At the HSE06 level, Ag2GeS3 (Cmc2_1) shows a volume of 23 Å³ per atom. As measured, it has a volume of 22.06 Å³/atom (diffraction).
At the the study of a defect (r2SCAN, against HSE06's band edges) level, a Ca_Y center in Y2ScIrS6 (yttrium scandium iridium sulfide) (P2_1/c) shows a defect's formation energy in mid-gap, under the growth that favours it of 0.44 eV.